Computed values

| formula | space group | system | theory | result | expt. |
|---|---|---|---|---|---|
| C2 Cr1 O7 Rb3 | Cmmm | - | PBE+U | volume 15.8 Å³/atom | - |
| Fe1 O6 Ru1 Zn2 | R3 | - | r2SCAN+U | density 6.18 g/cm³; energy above competing phases 27 meV/atom | - |
| SrMnP2 | P21/m | - | r²SCAN | volume 21.1 Å³/atom | - |
| As2 Cu4 P6 Si1 | P-1 | - | a learned potential, at 300 K with vibrations, on a structure that the potential relaxed and DFT didn't | volume at 300 K with vibrations by a learned potential 17.14 Å³ per atom | - |
| Au1 O6 Sr2 Ta1 | I4/m | - | r²SCAN | formation energy -2.46 eV/atom | - |
| F4 Li1 Mn1 | P42/mmc | - | r2SCAN+U | density 1.57 g/cm³; energy above competing phases 192 meV/atom | - |
| BaS2O7 | P21/m | - | GGA-PBE | magnetic moment 0.00 μB/atom | - |
| Br2 Cl1 Cs1 Sr1 | Cmcm | - | r2SCAN+rVV10 | volume 36.7 Å³/atom | - |
| Co1 I6 Th1 | P-1 | - | r2SCAN+U+rVV10 | density 5.07 g/cm³; energy above competing phases 62 meV/atom | - |
| La2Co3O9 | P-3m1 | - | r²SCAN | volume 11.4 Å³/atom | - |
| spinel HgCr2O4 | - | - | r2SCAN+U | volume 11.8 Å³/atom | volume = 11.53 Å³/atom (293 K, diffraction) |
| As1 O2 Zr2 | P63/mmc | - | GGA-PBE | bulk modulus 159 GPa | - |
| Ac2NiMnO6 | R-3 | - | B3LYP | magnetic moment 0.50 μB/atom | - |
| I4 K2 Zn1 | P21 | - | HSE | calculated least direct gap 4.31 eV | - |
| MnF2·2H2O | C2/m | - | r2SCAN+rVV10 | largest atomic moment 4.23 μB; magnetisation 0.00 T; lead of parallel spins over the best other order -2 meV per magnetic atom | - |
| O3-KCrO2 | - | - | r2SCAN+U | magnetic moment 0.00 μB/atom | - |
| H2 Nb1 O6 U1 | P21/c | - | r2SCAN+rVV10 | largest atomic moment 0.87 μB; magnetisation 0.00 T; lead of parallel spins over the best other order -1 meV per magnetic atom | - |
| Au3Tl2Te2 | Pmmn | - | r2SCAN+rVV10 | formation energy -0.15 eV/atom | - |
| Ba2CoRuO6 | P-3m1 | - | r2SCAN+U | magnetic moment 0.00 μB/atom | - |
| Br6 Cd1 Nb1 | P312 | - | GGA-PBEsol | width W of the frontier d bands 0.66 eV; strongest hopping in the frontier d bands 0.106 eV; spread of the frontier d orbitals' levels 0.02 eV | - |
| Ca3 O6 W1 | P21/c | compare: structure | PBEsol against the same structure | energy in PBEsol above the lower structure in its try's report 14 meV per atom | - |
| Br1 N1 Sr1 | C2/m | - | r²SCAN | calculated band gap 0.00 eV | - |
| As2 Li1 Zr1 | P4/nmm | - | r²SCAN | magnetic moment 0.00 μB/atom | - |
| Ba4 La1 Li12 | Pmm2 | - | r²SCAN | largest atomic moment 0.46 μB; magnetisation 0.00 T; size of the spin polarisation at Fermi level 0.0 %; lead of parallel spins over the best other order -4 meV per magnetic atom | - |
| Br1 Pt1 Th1 | P4/nmm | - | r2SCAN+rVV10 | volume 25.6 Å³/atom | - |
| Ba3 O7 Pb2 | I4/mmm | - | r²SCAN | magnetic moment 0.00 μB/atom | - |
| Ba(OH)2·H2O | Cm | - | r2SCAN+rVV10 | volume 10.0 Å³/atom | - |
| Ni2In-type MnFeGe | P63/mmc | - | GGA-PBE | volume 12.6 Å³/atom | - |
| YScNiAl2 | C2/m | - | r²SCAN | volume 19.7 Å³/atom | - |
| RbTlLuF5 | C2221 | - | GGA-PBE | magnetic moment 0.00 μB/atom | - |
| In1 Mg1 Ni4 | F-43m | element: H | r²SCAN | mean binding energy of H in the voids 0.12 eV per atom; swelling on filling with H 6.4 %; H atoms taken up per formula unit 1; energy above rivals once filled with H 42 meV per atom; volume that each H atom adds 5.1 Å³ | - |
| RbSnICl2 | Pnma | - | r2SCAN+rVV10 | volume 34.1 Å³/atom | - |